Calculations on Pt$_{4}$SSe$_{4}$Te$_{3}$ (space group Cm, no. 8) (+3.6% isotropic strain within the (001) plane) with PBE+D3(BJ) yield a cell volume per atom of 23 Å³/atom.
With PBE+U, we obtain for Rb$_{2}$InFeF$_{6}$ (space group Fm$\bar{3}$m, no. 225) a largest local magnetic moment (spin contribution) of 4.380 μB.
With DFT-PBE, we obtain for Y2CrMnO6 (space group P-6m2) (+2.4% biaxial strain in the (10-10) plane) a theoretical VBM–CBM gap of 0.0 eV.
With CHGNet 0.3.0 (machine-learned potential), we obtain for Ti$_{2}$IrNiSi$_{2}$ (space group Pmn2$_{1}$, no. 31) (+3% isotropic strain within the (100) plane) an E$_{strained}$ − E$_{unstrained}$ of 8.537 meV atom⁻¹ and an average of the two in-plane principal stresses (tension taken as positive) of 2.983 GPa.
With PET-OMAD-S (machine-learned potential), we obtain for c-BN (external pressure of 4.5 GPa) a cell volume per atom of 6 Å³/atom. As measured, BN (F-43m) at ambient pressure has a volume of 5.91 Å³/atom (diffraction).
With PET-OMAD-S (machine-learned potential), we obtain for W$_{3}$Mo$_{5}$N$_{8}$ (space group Cm, no. 8) a minimum optical phonon frequency ω$_{min}$ at the Γ point (imaginary modes negative) of -68.15 cm^-1.
With DFT (LDA), we obtain for HfTiNbN$_{3}$ (space group P3m1, no. 156) a cell volume per atom of 10 Å³/atom.
With GW (G0W0 from PBE), we obtain for HfSSe (space group P3m1) a theoretical VBM–CBM gap of 1.3 eV.
With DFT-PBEsol, we obtain for InBP$_{2}$ (space group R3m, no. 160) (remark: doubtful) a N(E) within ~0.2 eV of E$_{F}$ of 0.100 states/eV per atom.
Calculations on CuPt-ordered GaAlAs$_{2}$ with DFT-PBE yield a theoretical VBM–CBM gap of 0.7 eV.
With PBE+U, we obtain for Gd$_{2}$Cu$_{6}$As$_{5}$ (space group I4/mmm, no. 139) an a-axis length of 3.921 Å and a lattice constant c of 29.65 Å.
With DFT (r2SCAN), we obtain for VWN$_{2}$ (space group Pmn2$_{1}$, no. 31) (+1.5% isotropic strain within the (001) plane) an a-axis length of 3.109 Å, a lattice constant b of 5.411 Å, a lattice constant c of 5.459 Å, a mass density of 9.503 g cm⁻³, a mean nearest-neighbour distance of 1.933 Å and a shortest V–neighbor distance in the first coordination shell of 1.907 Å.
Calculations on Na2LiAlH6 (space group Fm-3m) (+2% uniaxial strain along [110]) with PET-OMAD-S (machine-learned potential) yield an E$_{strained}$ − E$_{unstrained}$ of 0.835 meV atom⁻¹ and a σ$_{uniaxial}$ (tensile > 0) of 1.366 GPa.
Calculations on MgEuTl (space group Pnma, no. 62) with PBE+U yield a largest local magnetic moment (spin contribution) of 6.770 μB.
With PET-OMat-S (machine-learned potential), we obtain for Ti$_{2}$CuAl (space group Cmmm, no. 65) (ε_[100] = +1.2%, uniaxial) an E$_{strained}$ − E$_{unstrained}$ of 0.227 meV atom⁻¹ and a σ$_{uniaxial}$ (tensile > 0) of 0.424 GPa.
Calculations on TiCoSi (space group P-62m) with DFT-PBEsol yield a N(E) within ~0.2 eV of E$_{F}$ of 0.748 states/eV per atom.